Simulation summary

Crystal  Space group  System  Functional  Remark  Result  experiment
MnP-type PdSn  -  +1.6% uniaxial strain along [010]  LAK  -  density of electronic states g(E) within roughly 0.2 eV on either side of the Fermi level 0.229 states/eV per atom  -
cubic Sc3AlO  Pm-3m  -1.5% biaxial strain in the (111) plane  r2SCAN-L  -  density of electronic states g(E) within roughly 0.2 eV on either side of the Fermi level 0.659 states/eV per atom; strain energy 6.230 meV/atom; avg. in-plane stress (+ = tension) -3.637 GPa  -
ScTiFe2  P4/mmm  -  DFT-r2SCAN  doubtful  density of electronic states g(E) within roughly 0.2 eV on either side of the Fermi level 1.042 states/eV per atom; average Fermi velocity 3.103 10⁵ m/s; spin polarisation in the vicinity of the Fermi level -46.84 %; maximum local spin moment 2.314 μB  -
orthorhombic NbV2Ge6  C222  -  DFT (LDA)  -  density of electronic states g(E) within roughly 0.2 eV on either side of the Fermi level 0.556 states/eV per atom  -
orthorhombic Rh3Al  Pmmn  on the lattice of Cu3Al  DFT-PBEsol  -  density of electronic states g(E) within roughly 0.2 eV on either side of the Fermi level 0.777 states/eV per atom  -
cubic NbPtCu4  F-43m  -  DFT (LDA)  -  density of electronic states g(E) within roughly 0.2 eV on either side of the Fermi level 0.596 states/eV per atom  -
LuNb2Al4  I4/mmm  -  DFT-PBEsol  -  density of electronic states g(E) within roughly 0.2 eV on either side of the Fermi level 0.494 states/eV per atom; arithmetic mean of the Voigt and Reuss shear moduli 79.74 GPa; E_VRH 196.2 GPa; elastic stiffness c11 209.0 GPa; elastic stiffness c12 96.28 GPa; elastic stiffness c13 70.53 GPa  -
rhombohedral Cr2Se3  R-3  -1% biaxial strain in the (0001) plane  DFT-r2SCAN  -  density of electronic states g(E) within roughly 0.2 eV on either side of the Fermi level 0.078 states/eV per atom; spin polarisation in the vicinity of the Fermi level 94.17 %; maximum local spin moment 3.167 μB  unstrained Cr2Se3 (R-3): ordered moment = 2.6 μB (for Cr, 6.5 K, quoted from the magnetic structure study of Adachi et al.)
AuCu I  -  -  DFT-r2SCAN  -  density of electronic states g(E) within roughly 0.2 eV on either side of the Fermi level 0.287 states/eV per atom; average Fermi velocity 11.92 10⁵ m/s  -
NiAs-type AlAs  -  -  MS2  -  density of electronic states g(E) within roughly 0.2 eV on either side of the Fermi level 0.173 states/eV per atom; average Fermi velocity 7.088 10⁵ m/s  -
tetragonal Sc4LiZnGa2  P4/mmm  -  DFT-PBEsol  -  density of electronic states g(E) within roughly 0.2 eV on either side of the Fermi level 0.683 states/eV per atom  -
tetragonal NiV2Si2  P4/mbm  -  DFT-PBEsol  -  density of electronic states g(E) within roughly 0.2 eV on either side of the Fermi level 0.851 states/eV per atom  -
orthorhombic ZrNiSi3  Cmmm  at 3 GPa  MS0  -  density of electronic states g(E) within roughly 0.2 eV on either side of the Fermi level 0.204 states/eV per atom  -
monoclinic Co3AgCu4  P2/m  -  DFT-PBEsol  -  density of electronic states g(E) within roughly 0.2 eV on either side of the Fermi level 0.901 states/eV per atom; spin polarisation in the vicinity of the Fermi level -62.54 %; maximum local spin moment 1.622 μB  -
rhombohedral Co3Pt2Ni3  R-3m  -  AM05  -  density of electronic states g(E) within roughly 0.2 eV on either side of the Fermi level 1.693 states/eV per atom; spin polarisation in the vicinity of the Fermi level -78.27 %; maximum local spin moment 1.903 μB  -
La5CoSn  P4/mmm  -3.6% biaxial strain in the (001) plane  DFT (LDA)  doubtful  density of electronic states g(E) within roughly 0.2 eV on either side of the Fermi level 1.142 states/eV per atom  -